{"formula": "CaZn4S5", "sg": "I-4m2", "case": "on the lattice of CaZn4Se5", "xc": "r2SCAN meta-GGA", "ε(0)": 11}
{"formula": "tetragonal GaAlN2", "sg": "P4/mmm", "case": "[100] axis strained uniaxially by -3%", "xc": "DFT (PBEsol)", "ε(0)": 32}
{"formula": "CsInO2", "sg": "R-3m", "xc": "DFT (PBEsol)", "ε(0)": 14}
{"formula": "AgLiIn2Se4", "sg": "I-4", "xc": "DFT (PBEsol)", "remark": "doubtful", "ε(0)": 11}
{"formula": "davemaoite (calcium metasilicate)", "sg": "Pm-3m", "case": "[001] axis strained uniaxially by -1%", "expt.": "unstrained CaSiO3 (wollastonite, P-1): static permittivity = 6.57 (60 Hz, 250 mesh powder in liquid, powder in dielectric liquid)", "xc": "DFT-LDA", "ε(0)": 20}
{"formula": "orthorhombic CaO (calcium oxide)", "sg": "Cmcm", "expt.": "CaO (Fm-3m): static permittivity = 11.8 (283 K, dielectric measurement at 2 MHz)", "xc": "r2SCAN meta-GGA", "ε(0)": 11}
{"formula": "orthorhombic Ca2GeO4 (calcium orthogermanate)", "sg": "Fddd", "xc": "DFT (PBEsol)", "ε(0)": 9}
{"formula": "rhombohedral BaSr2La4O9", "sg": "R3", "xc": "DFT (PBEsol)", "ε(0)": 37}
{"formula": "tetragonal MgZn2S2Se", "sg": "I-4m2", "xc": "SOGGA", "ε(0)": 8}
{"formula": "monoclinic ZnAl2GeN4", "sg": "Pm", "xc": "r2SCAN meta-GGA", "ε(0)": 9}
{"formula": "orthorhombic CsSc2F7", "sg": "Cmmm", "xc": "r2SCAN meta-GGA", "ε(0)": 9}
{"formula": "monoclinic CaGaAlSe2S2", "sg": "P2_1", "case": "ε_biax = -1.6% in the (010) plane", "xc": "DFT (PBEsol)", "ε(0)": 10}